Calculated properties

Ga3BAs4 (P-43m, No. 215) by GW (G₀W₀@PBE) -> calculated smallest direct gap 1.176 eV
BiSbSeTe2, two-dimensional (2D) nanosheet, lattice fixed to that of InSbSeTe2 by rSCAN (remark: doubtful) -> electron affinity 4.3 eV
ZrPtS4 (P2/m, No. 10) by SevenNet-l3i5+D3(BJ) (machine-learned potential) -> energy of formation -1.0 eV per atom
AlGaHfMoO8 (Cm), +2.4% biaxial strain in the (010) plane, other dimensions held by r²SCAN (remark: doubtful) -> mean electron mass 2.21 electron masses
CuGaO2 (R-3m, No. 166), lattice fixed to that of CuInO2 by PBEsol -> calculated band gap 0.0 eV [experimental value: unstrained CuGaO2 (phase not stated): optical gap 3.6 eV (direct absorption edge, at F and L points)]
K3Cl2I (P-6m2, No. 187) by MACE-MPA-0+D3(BJ) (machine-learned potential) -> volume 35 Å³ per atom
SnReS2Se2 (P3m1, No. 156) by rev-vdW-DF2 -> volume 22 Å³ per atom
In2GaAsSb2 (P3m1, No. 156) by optB88-vdW (remark: doubtful) -> shear modulus (Hill average) 19.17 GPa, Young's modulus (Hill average) 49.80 GPa, elastic constant C11 68.02 GPa, elastic constant C12 32.74 GPa, elastic constant C13 22.82 GPa, elastic constant C33 78.84 GPa
SnTiS2Se2 (P3m1, No. 156) by PBE+D3(BJ) -> density 5.054 g/cm³, mean distance to the nearest neighbour 2.575 Å, lattice constant a 3.550 Å, lattice constant c 11.70 Å, mean distance from the Ti site to its 6 nearest neighbours 2.537 Å
NaLiTaVO6 (R3, No. 146), (11-20) biaxial strain, ε = +1.2% by LDA -> lattice constant c 13.52 Å, density 5.716 g/cm³, mean distance to the nearest neighbour 1.877 Å, shortest distance from V to its first shell of neighbours 1.730 Å, longest distance from V to its first shell of neighbours 1.751 Å, strain normal to the (11-20) plane -0.864 %
GaAlN2 (P3m1, No. 156), (0001) biaxial strain, ε = -1% by PBE -> calculated band gap 2.7 eV
Ga2AlAs2Sb (P3m1, No. 156) by r²SCAN -> volume 25 Å³ per atom
K4GeCS6 (P-62m, No. 189) by RPBE -> energy of formation -0.8 eV per atom
beta-AgAlO2, (010) biaxial strain, ε = +1.2% by PBEsol -> lowest optical phonon at the zone centre (negative if imaginary) 46.03 cm⁻¹
Cs2AgSbI6 (P4/mmm) by PBE -> volume 46 Å³ per atom
K2MoO4 (Fd-3m, No. 227) by PBE -> volume 18 Å³ per atom [experimental value: K2MoO4 (C2/m): volume 18.21 Å³/atom (diffraction)]
ScInN2 (P3m1, No. 156), under biaxial strain of +1.5% in the (0001) plane, other dimensions fixed by PBEsol -> static permittivity 14
YPtBi (F-43m, No. 216), +1% uniaxial strain parallel to [111] by PET-MAD-S 1.6+D3(BJ) (machine-learned potential) -> volume 25 Å³ per atom
As2TaNb3Ge4Sb2 (I4mm, No. 107) by SevenNet-l3i5 (machine-learned potential) -> shear modulus (Hill average) 63.34 GPa, Young's modulus (Hill average) 166.9 GPa, elastic constant C11 279.6 GPa, elastic constant C12 85.19 GPa, elastic constant C13 106.1 GPa, elastic constant C33 221.5 GPa
PbZn3Se2Te2 (Pm), on the lattice of HgZn3Se2Te2 by HSE06 -> calculated band gap 0.8 eV
Heusler MgNi2In by AM05 -> volume 14 Å³ per atom
tausonite (SrTiO3), sheared by +1.5% between the [110] and [001] axes by GW (G₀W₀@LDA) -> calculated smallest direct gap 3.698 eV [experimental value: unstrained SrTiO3 (cubic perovskite, Pm-3m): smallest direct gap 3.77 eV (single crystal, 300 K, spectroscopic ellipsometry)]
shandite Co3Sn2S2, under biaxial strain of +1% in the (0001) plane, other dimensions fixed by PBE -> mean distance to the nearest neighbour 2.323 Å, shortest distance from Sn to its first shell of neighbours 2.699 Å, longest distance from Sn to its first shell of neighbours 2.894 Å
GeTa2C2Sn (P3m1, No. 156), (0001) biaxial strain, ε = -1% by PBE -> density of states within about 0.2 eV of the Fermi level 0.490 states/eV per atom, energy relative to the unstrained cell 2.309 meV/atom, mean in-plane stress, positive in tension -2.280 GPa
bcc Ta by EAM (force field) -> volume 18 Å³ per atom [experimental value: volume 18.06 Å³/atom (diffraction)]
Nb2CN (P4/nmm, No. 129), -2.4% uniaxial strain parallel to [001] by r²SCAN -> density of states within about 0.2 eV of the Fermi level 0.406 states/eV per atom, uniaxial stress, positive in tension -16.48 GPa
ZrTi3N4 (R-3m), +3% biaxial strain in the (0001) plane by LDA -> density of states within about 0.2 eV of the Fermi level 0.427 states/eV per atom
Mg2Zn3S3Se2 (R3m) by LDA -> mean electron mass 0.15 electron masses
lucabindiite (KAs4O6Cl) by SevenNet-l3i5 (machine-learned potential) -> energy of formation -1.3 eV per atom
GaVO4 (Cmmm, No. 65) by GW (G₀W₀@PBEsol) -> calculated smallest direct gap 1.601 eV
Ge2SeS (P4/mmm, No. 123) by PBE -> energy of formation -0.2 eV per atom
2H-WSe2 by optB88-vdW (remark: without LO-TO splitting) -> top optical phonon 296 cm⁻¹ [experimental value: highest zone-centre phonon 310 cm⁻¹ (resonant Raman scattering)]